Computed values

## ordered Cd0.5Hg0.5Te (P3m1), S-for-Te substitution (site 4 of 6), substituted fraction x = 1/24
HSE06 results
calculated widest DOS gap near the Fermi level EF: 0.513 eV
calculated E_gap (HOMO-LUMO): 0.513 eV

## Ag2In (Cmcm), (001) surface, film 12.0 angstroms in thickness
r2SCAN results
DOS within ~0.2 eV of EF: 0.275 states/eV per atom

## TaNb2Si6 (C222)
HSE06 results
DOS within ~0.4 eV of EF: 0.246 states/eV per atom

## AlB2SbAs2 (Cm)
PBEsol results
V/N: 17.3 A^3/atom

## Fe3Ga (Pm-3n), Pb-for-Ga substitution, substituted fraction x = 1/8
BEEF-vdW results
remark: doubtful
total spin moment ms of the cell: 52.52 μB

## LaYRu2Zn (Cm), Ti-for-Y substitution, substituted fraction x = 1/6
vdW-DF-C09 results
remark: doubtful: it includes the strain energy of another functional's geometry
energy of substitution: 0.89 eV

## Hf2Zr3Al (Amm2)
r2SCAN results
Zr–neighbour distance averaged over the 12 closest atoms: 3.142 Å

## ordered PtS0.5Se1.25Te0.25 (P3m1), neutral Pt monovacancy (site 3 of 4), 36-atom supercell
GFN1-xTB (tight binding) results
DOS within ~0.4 eV of EF: 0.423 states/eV per atom

## Zr3O (P6322)
SG4 results
V/N: 17.5 A^3/atom
experiment: Zr3O (R-3c): volume 17.83 Å³/atom (diffraction)

## diniobium pentoxide (P-1), Ru-for-Nb substitution, substituted fraction x = 1/8
r²SCAN+D3(BJ) results
remark: doubtful: it includes the strain energy of another functional's geometry
energy of substitution: 7.31 eV

## Fe5Ni6Ge (Immm), (001) surface, 5.2 Å film
SevenNet-l3i5 (machine-learned potential) results
γ_surf: 2.46 J/m²

## K2NiF4-type Ba2ZrO4, Rh-for-Zr substitution, substituted fraction x = 1/5
PBEsol results
calculated widest DOS gap near the Fermi level EF: 2.236 eV
calculated E_gap (HOMO-LUMO): 0.000 eV

## Mg2LaZn2Sn2 (R-3m), (11-20) surface, film 4.7 angstroms in thickness
PBEsol results
DOS within ~0.2 eV of EF: 0.505 states/eV per atom

## Zr2TiSnS8 (P2/m), N-for-S substitution (site 2 of 4), substituted fraction x = 1/16
PET-OMAD-S (machine-learned potential) results
remark: doubtful: it includes the strain energy of another functional's geometry
energy of substitution: 1.64 eV

## Ag2GaAl6 (C2/m), (100) surface, 16.9 Å film
PBEsol results
γ_surf: 1.13 J/m²

## V2CS (R-3m)
r2SCAN results
unit-cell edge length a: 3.106 Å
c: 16.41 Å